PdNi5 [R32], no spin / DFT (PBE) / cell parameter a: 4.399 Å / cell length c: 12.55 Å / calculated density: 9.472 g/cm³ / mean nearest-neighbour distance: 2.514 Å
V2Sn3S8Se2 [P3m1], +3% biaxial strain in the (0001) plane / PBE+D3(BJ) / lattice strain Δd/d0 of the (0001) planes: -3.128 %
Pb2CuWO6 [I4/m] / DFT (PBEsol) / net spin moment: 0.08 Bohr magnetons per atom
HfSiC2 [P3m1] / SevenNet-0 (machine-learned potential) (remark: without LO-TO splitting) / highest phonon wavenumber at q = 0 (without LO–TO splitting): 807 1/cm
rocksalt LaN [Fm-3m] / LAK / atomic volume: 19.2 Å³ per atom; vs lab value: volume = 18.62 Å³/atom (diffraction)
ordered Sn0.75Si0.25C [Amm2], Imm2 order / DFT (PBE) / atomic volume: 14.8 Å³ per atom
AlAsO4 [I-4], -3% uniaxial strain along [001] / DFT (PBEsol) / atomic volume: 16.4 Å³ per atom; vs lab value: unstrained AlAsO4 (P3121): volume = 13.66 Å³/atom (diffraction)
Pt3Au [Pm-3m], on the lattice of Ni3Au / DFT (PBEsol) / lowest optical-branch frequency at the BZ center (negative for an imaginary mode): 205.3 1/cm
ordered Hf0.75Zr0.25O2 [I-42m] / SevenNet-0 (machine-learned potential) / formation energy from the elements: -3.49 eV/atom
ordered Sn0.5Ge0.5TiO4 [P3], at 3 GPa / GLLB-SC / harmonic mean of the directional hole effective masses: 3.620 m0
ordered In0.5Al0.5As0.5Sb0.5 [Pmm2] / PBE+D4 (remark: without LO-TO splitting) / highest phonon wavenumber at q = 0 (without LO–TO splitting): 327 1/cm
Bi2RuFeO6 [Pmm2] / DFT (PBE) (remark: doubtful) / formation energy from the elements: -1.00 eV/atom
NaCl-type SrSe / HSE06@PBE / theoretical Eg: 3.08 eV; vs lab value: band gap = 3.81 eV (NaCl structure, 2 K, indirect, X-Gamma)
GeSi3 [Cm], -2% biaxial strain in the (001) plane / GFN1-xTB (tight binding) / theoretical Eg: 0.22 eV
Ga4As3Bi [Pmm2], at 4 GPa / PW91 / DOS within ~0.2 eV of EF: 0.008 states/eV per atom
Cs3Bi [Fm-3m], on the lattice of Cs3Sb / GW (G0W0@PBEsol) / theoretical Eg: 0.92 eV; vs lab value: unstrained Cs3Bi (β, Fm-3m): band gap = 0.55 eV
cubic perovskite PbTiO3 / DFT-LDA / atomic volume: 11.7 Å³ per atom; vs lab value: PbTiO3 (P4mm): volume = 12.63 Å³/atom (diffraction)
WMoS4 [P-6m2], -2.4% biaxial strain in the (0001) plane / r2SCAN meta-GGA / average electron effective mass: 0.47 m0
MoSn2S6 [C2/m] / rSCAN / net spin moment: 0.18 Bohr magnetons per atom
InGa2As3 [Cmc2_1] / HSE06@PBE / theoretical Eg: 0.88 eV
Cs2TaPAs [Immm] / SevenNet-l3i5 (machine-learned potential) (remark: doubtful: it relaxed to a cell whose proportions differ from the given one's by over 8%) / incompressibility: 15 GPa
Ga5AlAs6 [Cm], -0.5% biaxial strain in the (001) plane / DFT (PBE) / average electron effective mass: 0.03 m0
2H-AlN / PET-MAD-S 1.6 (machine-learned potential) (remark: without LO-TO splitting) / highest phonon wavenumber at q = 0 (without LO–TO splitting): 732 1/cm; vs lab value: AlN (F-43m): highest zone-centre phonon = 646 cm⁻¹ (film, infrared spectroscopic ellipsometry)
ilmenite-type CdSnO3, on the lattice of CaSnO3 / HSE06@PBE / theoretical Eg: 2.59 eV; vs lab value: unstrained CdSnO3 (ilmenite, R-3): band gap = 3.07 eV